Formula & Symmetry & System & Theory & Remark & Volume per atom [Å³ per atom] & lab value \\
\hline
CoNi2 & I4/mmm, #139 & +1% biaxial strain in the (001) plane & DFT-PBEsol & - & 10.5 & - \\
SnBrI3 & P21, #4 & at 2 GPa & rVV10 & - & 37.3 & - \\
In3Al2AsSb4 & R3m & -2% biaxial strain in the (10-10) plane & DFT-r2SCAN & - & 30.7 & - \\
HfSi2GeS8 & Cmm2, #35 & - & DFT-r2SCAN & - & 19.3 & - \\
LiAlC & F-43m, #216 & - & PET-OMat-S+D3(BJ) (machine-learned potential) & - & 9.5 & - \\
Ge5S4Te & C2/m, #12 & - & DFT-HSE06 & - & 21.4 & - \\
TlPdF3 & Pm-3m, #221 & - & DFT (LDA) & - & 14.6 & - \\
Al4AsSbBi2 & P2/m, #10 & at 1 GPa & N12 & - & 21.9 & - \\
TaW4Mo & P-1, #2 & - & DFT-r2SCAN & - & 16.1 & - \\
SO3 & Pnma, #62 & - & HSE12s+SOC & doubtful: it relaxed to a cell whose proportions differ from the given one's by over 8% & 12.1 & SO3 (Pna21): volume = 14.49 Å³/atom (diffraction) \\
Pt2CuAg5 & I4/mmm & - & PET-OMAD-S (machine-learned potential) & - & 15.5 & - \\
HfSe2 & R-3m, #166 & at 2 GPa & r2SCAN+D3(BJ) & - & 24.3 & - \\
VRuCoSi3 & R3m, #160 & at 12 GPa & DFT-r2SCAN & - & 13.2 & - \\
V5Au & Cmmm, #65 & - & r2SCAN+SOC & - & 13.8 & - \\
MoAgCu2 & Pmm2, #25 & - & PET-OMAD-S (machine-learned potential) & - & 13.8 & - \\
SrGa2S4 & I422, #97 & - & PET-MAD-S 1.6+D3(BJ) (machine-learned potential) & - & 23.2 & - \\
scheelite-type BaMoO4 & - & - & vdW-DF-C09 & - & 16.3 & volume = 16.67 Å³/atom (298 K, diffraction) \\
In4GaSb5 & Imm2, #44 & - & SOGGA11 & - & 34.4 & - \\
Ta3TiV2C6 & P3m1 & - & PET-OMAD-S (machine-learned potential) & - & 10.0 & - \\
YNi3Cu2 & P6/mmm, #191 & -0.75% biaxial strain in the (0001) plane & DFT-PBEsol & - & 13.3 & - \\
defect chalcopyrite CdAl2Te4 & - & - & PET-OMAD-S (machine-learned potential) & - & 31.6 & - \\
rhombohedral Sb & R-3m & +1% biaxial strain in the (11-20) plane & r2SCAN+D3(BJ)-ATM & - & 31.2 & unstrained Sb (R-3m): volume = 29.99 Å³/atom (78 K, diffraction) \\
InGaN2 & R-3m, #166 & at 6 GPa & DFT-PBEsol & - & 10.7 & - \\
BaTi2Ir2 & I4/mmm, #139 & - & PET-OMat-S (machine-learned potential) & - & 21.8 & - \\
NbSiAs & P4/nmm, #129 & -1% biaxial strain in the (110) plane & SG4 & - & 15.5 & unstrained NbSiAs (P4/nmm): volume = 16.04 Å³/atom (diffraction) \\
HgTlAs3O6 & R3 & - & r2SCAN+rVV10 & - & 18.9 & - \\
ZrNi2P2 & P-3m1 & - & DFT-PBEsol & - & 14.0 & - \\
Mo2AsP & Pmn21, #31 & - & PET-MAD-S 1.6 (machine-learned potential) & - & 15.4 & - \\
In2Al2PSb2As & C2, #5 & - & DFT-r2SCAN & - & 27.9 & - \\
Cu2InAlO4 & C2/m, #12 & - & PET-OMAD-S (machine-learned potential) & - & 11.8 & - \\
2H delafossite YCuO2 & - & - & TM & - & 15.3 & - \\
Sb2SSeTe & P21/m, #11 & +2% biaxial strain in the (010) plane & r2SCAN+D3(BJ) & - & 29.9 & - \\